Formula  Symmetry  System  Theory  Remark  Result  experimental value
YGa2BN4  Pm  -  PBE  -  ⟨d_NN⟩ (Y site, 4-fold coordination) 2.231 Å  -
NaGaSe2  I4/mcm  -  r2SCAN  -  volume per atom 23.1 Å³ per atom  -
A15 Ta3Ge  Pm-3n  -  revTPSS  doubtful: it includes the strain energy of another functional's geometry  E_form -0.22 eV per atom  -
FeCoNi2  R-3m  -1% biaxial strain in the (0001) plane  r2SCAN  -  net spin moment 1.47 μB/atom  -
Mn2CrVO6  P2_1/m  -  PBE+U  -  net spin moment 0.70 μB/atom  -
SnSi2O6  C222  at p = 4 GPa  PBEsol  -  theoretical VBM–CBM gap 3.27 eV  -
InGaAl2SbAs3  Pm  at p = 3 GPa  LDA  -  volume per atom 24.0 Å³ per atom  -
PtMn  P4/mmm  -  PBEsol  doubtful: the run may have ended in a false, metastable or unconverged electronic or spin state  volume per atom 13.9 Å³ per atom  volume 13.79 Å³/atom (diffraction)
CdI2  -  sheet, +1% biaxial strain in its plane  LDA  -  valence band maximum below the vacuum level 6.49 eV  -
TiSiO4  Cmmm  uniaxial [001] strain of +4.5%, laterally clamped  HSE06  -  theoretical VBM–CBM gap 2.66 eV  -
Li2H2OTe  Pm  -  PBEsol  -  a-axis lattice constant 4.003 Å; lattice parameter b 4.104 Å; unit-cell parameter c 4.762 Å; ρ_calc 3.385 g/cm³; average nearest-neighbor distance 1.575 Å; angle between the a and c axes of the conventional cell 90.14 degrees  -
Sn2Sc2SeTe4  Cm  -  PBE  -  E_form -0.81 eV per atom  -